Simulation summary

crystal & space group & system & method & result & experiment \\
\hline
tetragonal CaY$_8$ & #139 & neutral vacant yttrium site (VY) (next to 2 Ca and 10 Y), 27-atom cell & r2SCAN meta-GGA & average displacement of first-nearest-neighbor atoms away from the defect site 0.023 angstrom; maximum host-atom displacement Δr$_{max}$ 0.356 angstrom & - \\
trigonal Te$_6$Zr$_5$ & #164 & molybdenum-for-zirconium substitution (MoZr) (site 2 of 4), 1 in 15 & SG4 & mean density of states in a window of roughly ±0.4 eV centred on E$_F$ 0.635 states/eV per atom & - \\
monoclinic KO$_8$S$_2$V & #12 & neutral vanadium interstitial, 36-atom cell, from the pure elements & r2SCAN+rVV10 & E$_{form}$ 0.57 eV & - \\
hexagonal Al$_3$RuSc$_2$ & #194 & - & DFT-LDA & mean density of states in a window of roughly ±0.4 eV centred on E$_F$ 0.658 states/eV per atom & - \\
NaCl-type TeY & - & - & rev-vdW-DF2 & average volume per atom 29.2 A^3/atom & volume = 28.30 Å³/atom (diffraction) \\
orthorhombic Pb$_7$S$_5$SeTe & #44 & neutral vacant sulfur site (VS) (site 3 of 5), 28-atom cell & SOGGA & calculated largest eigenvalue gap in the neighborhood of the Fermi level 0.290 eV; calculated E$_{LUMO}$ − E$_{HOMO}$ 0.290 eV & - \\
Fe2CoNi & Pmmm & (110) surface, 8.1 Å film & DFT (PBEsol) & mean density of states in a window of roughly ±0.2 eV centred on E$_F$ 1.105 states/eV per atom; spin polarisation near the Fermi level -57.27 %; maximum spin magnetic moment on a single atom 2.721 μ_B & - \\
In7Sn2 & P-31m & Sb substituting for Sn, 1 in 6 & r2SCAN meta-GGA & mean density of states in a window of roughly ±0.4 eV centred on E$_F$ 0.465 states/eV per atom & - \\
rhombohedral CdK$_2$P$_2$Rb$_2$ & #166 & (11$\bar{2}$0) surface plane, 8.7 Å film & r2SCAN meta-GGA & ionisation energy 2.75 eV & - \\
cubic MgS$_2$ & #205 & (001) surface plane, 15.2 Å film & DFT (PBEsol) & ionisation energy 5.58 eV & - \\
monoclinic Ag$_2$STe$_3$ & #9 & (010) surface plane, 6.0 Å film & DFT (PBEsol) & work function Φ 4.60 eV & - \\
monoclinic Co$_2$Nb$_3$Rh & #8 & - & r2SCAN meta-GGA & average volume per atom 14.5 A^3/atom & - \\